First-principles data

[PBEsol] Mg₄Zn₄S₇Se (space group P3m1, no. 156), biaxially strained by -1.5% in the (10-10) plane: computed smallest direct gap = 1.895 eV
[DD-PBE0] ScInTa₂O₈ (space group P2, no. 3): computed smallest direct gap = 5.646 eV
[mTASK] Bi₃SbSeTe₅ (space group R3m, no. 160), 2 GPa: computed smallest direct gap = 0.691 eV
[optB88-vdW] Lu₂In₂SeS₅ (space group Cm, no. 8): computed smallest direct gap = 0.660 eV
[HSE06+D3] arsenic trichloride (space group R-3, no. 148), 3 GPa: computed smallest direct gap = 4.648 eV
[HSE06] RbAu₂PSe₄ (space group I222, no. 23), biaxially strained by +1.5% in the (001) plane: computed smallest direct gap = 2.327 eV, harmonic mean of the directional hole effective masses = 0.708 mₑ, strain energy per atom = 1.644 meV per atom, average in-plane normal stress (+ tensile, − compressive) = 0.568 GPa
[HSE06@PBE] sodium bismuth sulfide (space group I4₁/amd, no. 141): computed smallest direct gap = 1.283 eV; vs lab value: NaBiS2 (alloy, Fm-3m): band gap 1.4 eV (nanostructure, optical absorption)
[r²SCAN+D4] C₆H₈I₄Hg₂N₂ (space group P-1, no. 2), 8 GPa: computed smallest direct gap = 1.629 eV